Simulation summary

* HfWO4 [P21]: LDA (remark: doubtful: it includes the strain energy of another functional's geometry) enthalpy of formation -2.9 eV atom⁻¹
* Ta2Ru2Ni3Si8 [R3m], +1% biaxial strain in the (0001) plane: MACE-MPA-0 (machine-learned potential) V/N 15 Å³/atom
* infinite-layer SrFeO2 [P4/mmm]: PBE V/N 14 Å³/atom; vs experiment: volume 13.84 Å³/atom (diffraction)
* CsCl-type CaTl [Pm-3m], +3.38% shear strain between [001] and [110]: r2SCAN computed band gap E$_g$ 0.0 eV
* orthorhombic W$_2$Mo [#69]: EAM (force field) V/N 16 Å³/atom
* tetragonal ScAu$_2$ [#139]: r2SCAN V/N 18 Å³/atom
* BaPbTi2O6 [I4mm]: PBEsol unit cell dimension a 5.552 angstrom, c lattice constant 8.162 angstrom, density 7.079 g/cc, average nearest-neighbour interatomic distance 2.043 angstrom
* monoclinic WMoS$_2$Se$_2$ [#6]: PBE0 computed band gap E$_g$ 2.0 eV; vs experiment: WMoS2Se2 (alloy, P63/mmc): optical gap 1.74 eV (nanostructure, UV-Vis absorbance)
* trigonal HfNbCN [#156]: PET-OMat-S (machine-learned potential) Hill shear modulus 134.0 GPa, isotropic Young's modulus in the Voigt–Reuss–Hill (VRH) scheme 341.3 GPa, c$_{11}$ 471.1 GPa, c$_{12}$ 147.0 GPa, c$_{13}$ 129.0 GPa, c$_{33}$ 508.6 GPa
* monoclinic Ti$_2$V$_2$Si$_3$Pd [#6], -1% uniaxial strain along [001]: MACE-MPA-0 (machine-learned potential) V/N 15 Å³/atom
* trigonal CdZn$_3$S$_4$ [#156], +1.2% uniaxial strain along [1-100]: PBEsol average Poisson strain -0.365 %
* hcp Cd [P63/mmc], -4.5% biaxial strain in the (0001) plane: PBEsol computed band gap E$_g$ 0.0 eV; vs experiment: unstrained Cd (P63/mmc): band gap 0 eV (a metal, no gap)
* monoclinic SnGe$_2$Si$_2$ [#8]: PBE (remark: doubtful: it includes the strain energy of another functional's geometry) enthalpy of formation 0.1 eV atom⁻¹
* orthorhombic La$_3$CoSnO$_8$ [#63]: PBE+U V/N 15 Å³/atom
* hexagonal Ti$_6$AlSiC$_4$ [#187]: PBEsol V/N 12 Å³/atom
* hexagonal GdHgTl [#194]: PBEsol maximum spin magnetic moment on a single atom 7.537 Bohr magnetons